First-principles data

Mo2SSe3 in P-6m2 was studied in LDA (remark: doubtful: it includes the strain energy of another functional's geometry), where its ΔE relative to the P3m1 configuration equals 0.996 meV/atom.
Within vdW-DF-C09, tetragonal SrRuO3 in I4/mcm (+2.4% [110] uniaxial strain) is found to have a density of states N(E) averaged over approximately EF ± 0.2 eV of 0.770 states/eV per atom, a spin polarization around the Fermi energy of -20.46 % and a largest on-site spin moment of 0.495 μB. Experimentally, unstrained SrRuO3 (Pnma) has an ordered moment of 1.4 μB (for Ru, neutron powder diffraction).